Calculated properties

Formula	Symmetry	System	experimental value	Functional	Result
defect chalcopyrite zinc thiogallate	I4̄	-	-	r²SCANh	V/N 20.9 Å3/atom
Al₂LiSiBr₁₁	P1	-	-	DFT-r2SCAN	magnetic moment per atom 0.00 μB/atom
MnCoSe₂	P3̄m1	-	-	r²SCAN+rVV10	largest atom-resolved magnetic moment 4.24 μ_B; saturation magnetization 0.32 T; energy change from FM to the most stable non-FM ordering -23 meV per magnetic atom
sodium perrhenate (NaReO₄)	P4/nbm	-	-	DFT-r2SCAN	V/N 13.9 Å3/atom
copper disulfide (CuS₂)	Pnnm	metal: Li, role: cathode	-	r²SCAN+rVV10	average potential for lithium uptake down to 1.5 V 2.11 V; capacity for lithium uptake on discharge to 1.5 V 840 mAh/g; volumetric change when discharged against lithium to a 1.5 V cut-off 112 %
BiYS₃	Pnma	-	-	r²SCAN+D4	heat of formation -1.43 eV per atom
Y4Cu3Ge5	P-6m2	-	-	DFT-r2SCAN	heat of formation -0.74 eV per atom
Cs₃TeI	R3̄	-	-	DFT-PBE	V/N 70.4 Å3/atom
VMnO₄	I4₁md	-	-	r²SCAN+U	magnetic moment per atom 0.67 μB/atom
GaAuCe	Imm2	-	-	DFT-r2SCAN	heat of formation -0.85 eV per atom
VK₂AsO₅	Pma2	-	-	DFT-r2SCAN	heat of formation -2.12 eV per atom
CdMg	Pmmn	no spin	CdMg (Pmma): volume 21.31 Å³/atom (diffraction)	DFT-r2SCAN	V/N 21.3 Å3/atom